Simulation summary

[CHGNet 0.3.0 (machine-learned potential)] CaMnSn (P4/nmm) (remark: not the ground state): volume = 25.1 Å³ per atom [measured: volume = 25.16 Å³/atom (diffraction)]
[HSE06@PBE] ZrO2 (Pca21), (100) surface, 10.5 Å film (remark: doubtful: the cells may differ in a second way, such as a distortion that only some of them made, so their differences needn't come from the stated change): electron affinity = 3.08 eV [measured: ZrO2 (phase not stated): electron affinity = 2.5 eV]